Q: What does r2SCAN0 give for SnBi4S7 in P-3m1, #164?
A: The computed largest eigenvalue gap in the neighborhood of the Fermi level is 1.725 eV and the computed E_LUMO − E_HOMO is 1.725 eV.

Task: estimate the DFT-LDA result for NbW3Mo2C3 in P3m1.
Answer: mean density of states in a window of roughly ±0.4 eV centred on EF 0.442 states/eV per atom

Q: What does vdW-DF2 give for neutral antisite P on the As sublattice (P_{As}) (next to 3 Ga and 1 In) in InGa2PAs2 in Cm, #8 (supercell of 36 atoms)?
A: The computed E_LUMO − E_HOMO is 0.112 eV.

Task: estimate the rev-vdW-DF2 result for the Rb2AgNbS4 (010) surface in Fddd, #70 (film thickness 6.8 Å).
Answer: IP 4.90 eV

Q: What does r2SCAN+D3(BJ) give for a sheet of Ta2S in P4/nmm (1 layer)?
A: The enthalpy of formation is -0.63 eV atom⁻¹.

Q: What does r2SCAN+rVV10 give for a Mg-on-Sn substitution (Mg_{Sn}) in Pt2Zn3Sn2 in P6_3/mmc, #194 (on 1 of 12 sublattice sites)?
A: The energy of substitution is -0.33 eV.

Q: What does SevenNet-l3i5+D3(BJ) (machine-learned potential) give for Hg substituting for Ga (site 1 of 3) in InGa3Al2N6 in P3m1 (1 in 12)?
A: The energy of substitution is 4.32 eV.

Task: estimate the GGA-PBEsol result for the TaWN2 (11-20) surface in P3m1, #156 (film thickness 7.5 Å).
Answer: E_vac − EF 3.92 eV

Task: estimate the mBEEF result for NiPdZn10 in Imm2, #44.
Answer: mean density of states in a window of roughly ±0.4 eV centred on EF 0.275 states/eV per atom

Task: estimate the GGA-PBEsol result for a neutral Si vacancy (V_{Si}) (site 2 of 3) in SiGe in P6_3mc, #186 (in the germanium-rich limit, using a cell of 36 atoms) (remark: doubtful).
Answer: formation enthalpy 3.07 eV

Q: What does HSE give for the hexagonal LaBr3 (0001) surface in P6_3/m, #176 (film thickness 20.0 Å)?
A: The computed minimum vertical band gap is 4.640 eV.
When bulk LaBr3 (P63/m) is measured, the band gap is 5.9 eV.

Task: estimate the HSE result for a neutral W self-interstitial (W_{i}) in HfW2C2 in R-3m, #166 (supercell of 35 atoms).
Answer: mean density of states in a window of roughly ±0.4 eV centred on EF 0.342 states/eV per atom